Computed values

With AM05, we obtain for K2SrNiN6O12 (space group No. 202) (at 4.5 gigapascals) a maximum local spin moment of 1.361 Bohr magnetons. With PBE, we obtain for Ba3SnTi2O9 (space group No. 123) (under uniaxial strain of +1.6% in the [001] direction, other dimensions fixed) a mean nearest-neighbor separation of 2.200 Å, a minimum distance from Sn to its nearest neighbors of 2.046 Å and a maximum first-shell Sn–neighbour separation r_max of 2.180 Å. Calculations on TiMoCSi (space group No. 160) ([11-20]–[1-100] shear strain: +2.4%) with r2SCAN yield a mean nearest-neighbor separation of 2.235 Å, a minimum distance from Ti to its nearest neighbors of 2.093 Å and a maximum first-shell Ti–neighbour separation r_max of 2.104 Å. Calculations on GeSb2SeTe3 (space group No. 160) (uniaxially strained by -2.4% along [0001]) with PBEsol (remark: doubtful) yield a density of states within about 0.2 eV of the Fermi energy of 0.325 states/eV per atom. With PBEsol, we obtain for BaK2S2 (space group P-3m1) (remark: doubtful) a hole effective mass (harmonic mean over directions) of 2.477 m0. With HSE06@PBE, we obtain for ordered Na0.5Li0.5BaAs (space group No. 189) (under biaxial strain of -1.5% in the (10-10) plane) a computed smallest direct gap of 1.349 eV. Calculations on zinc-blende ZnS (space group F-43m) (at 2 GPa) with PBE yield a V/N of 19.6 A^3/atom. When ZnS (F-43m) at ambient pressure is measured, the volume is 19.78 Å³/atom (diffraction). Calculations on Na2AlBC2 (space group No. 187) (at 4 gigapascals) with PBEsol yield a lattice constant a of 3.135 Å, a c-axis lattice parameter of 8.375 Å, a ρ_calc of 2.510 g/cm³, a mean nearest-neighbor separation of 2.100 Å, a minimum distance from C to its nearest neighbors of 1.810 Å and a maximum first-shell C–neighbour separation r_max of 1.810 Å. With PET-OMat-S (machine-learned potential), we obtain for Hf2Ti2C3N (space group No. 166) an elastic stiffness c44 of 173.9 GPa, a Poisson's ratio (Voigt–Reuss–Hill average) of 0.209, a polycrystalline longitudinal elastic wave velocity vl of 7.058 km s⁻¹, a polycrystalline transverse sound velocity of 4.282 km s⁻¹ and a Debye temperature from elastic constants of 628.9 K. With r2SCAN, we obtain for Pb8Se7Te (space group C2/m) (+2% biaxial strain in the (100) plane) a V/N of 30.7 A^3/atom. Calculations on Mg5Ge3H (space group No. 140) with PBE yield a V/N of 17.9 A^3/atom. With MS2, we obtain for B1 PbS a V/N of 26.0 A^3/atom. In the lab, it shows a volume of 26.15 Å³/atom (diffraction). With MACE-MPA-0 (machine-learned potential), we obtain for ScVSi2 (space group No. 51) a modulus of rigidity (Hill average) of 14.80 GPa, a Hill-averaged Young's modulus of 42.48 GPa, a Poisson's ratio (Voigt–Reuss–Hill average) of 0.435, a polycrystalline longitudinal elastic wave velocity vl of 5.517 km s⁻¹, a polycrystalline transverse sound velocity of 1.871 km s⁻¹ and a Debye temperature from elastic constants of 257.3 K. Calculations on Li2H (space group No. 164) with PBEsol yield a density of states within about 0.2 eV of the Fermi energy of 0.179 states/eV per atom and an average Fermi velocity of 6.939 10⁵ m/s. With r2SCAN, we obtain for Cd2HgTe3 (space group No. 156) a lattice constant a of 4.645 Å, a c-axis lattice parameter of 11.35 Å, a ρ_calc of 6.326 g/cm³, a mean nearest-neighbor separation of 2.841 Å, a minimum distance from Hg to its nearest neighbors of 2.846 Å and a maximum first-shell Hg–neighbour separation r_max of 2.847 Å. With HSE06@PBE, we obtain for zinc-blende CdS (space group No. 216) a computed band gap of 2.02 eV. Experiment gives it a band gap of 2.4 eV (zincblende, 300 K, direct). With r2SCAN+rVV10, we obtain for WSe2 (space group No. 160) (keeping the WS2 lattice) a computed smallest direct gap of 1.877 eV. When WSe2 (P63/mmc) is measured, the smallest direct gap is 1.69 eV (as the energy of the A exciton, extrapolated to 0 K, by reflectance contrast spectroscopy, on a flake 20 nm thick). Calculations on cubic SrNbO3 (uniaxially strained by +1.6% along [111]) with PET-OMAD-S (machine-learned potential) yield a total energy per atom referenced to zero strain of 1.477 meV atom⁻¹ and a σ (uniaxial, tension positive) of 2.256 GPa. With GFN1-xTB (tight binding), we obtain for ordered Si0.5Ge0.5 (space group No. 164) (under biaxial strain of +1.2% in the (0001) plane) a lowest q = 0 optical phonon frequency ν_opt (minus sign if imaginary) of 48.34 cm⁻¹. Calculations on SnSi3 (space group R3m) (-0.75% biaxial strain in the (0001) plane) with PBEsol yield a lattice strain Δd/d0 of the (0001) planes of 0.359 %. With PBE, we obtain for ordered Zr0.5Ti0.5O2 (space group No. 115) (at 2 gigapascals) a lattice constant a of 3.507 Å, a c-axis lattice parameter of 5.231 Å, a ρ_calc of 5.243 g/cm³, a mean nearest-neighbor separation of 1.991 Å, a minimum distance from O to its nearest neighbors of 1.962 Å and a maximum first-shell O–neighbour separation r_max of 2.020 Å. As measured, Zr0.5Ti0.5O2 (orthorhombic, Pbcn) at ambient pressure has a density of 5.15 g/cm³ (theoretical density from unit cell). Calculations on Ga3N2As (space group No. 156) with PBE yield a V/N of 15.6 A^3/atom. With PBEsol, we obtain for SrVBi2 (space group No. 139) (-1.5% biaxial strain in (001), no Poisson relaxation) a density of states within about 0.2 eV of the Fermi energy of 0.652 states/eV per atom, a spin polarisation in the vicinity of the Fermi level of 31.35 %, a maximum local spin moment of 2.418 Bohr magnetons, a total energy per atom referenced to zero strain of 4.445 meV atom⁻¹ and a direction-averaged in-plane stress σip (positive for tension) of -1.604 GPa. Calculations on ordered Sb0.5As2.5Ga2 (space group No. 8) with PBE yield a formation energy per atom of -0.21 eV atom⁻¹.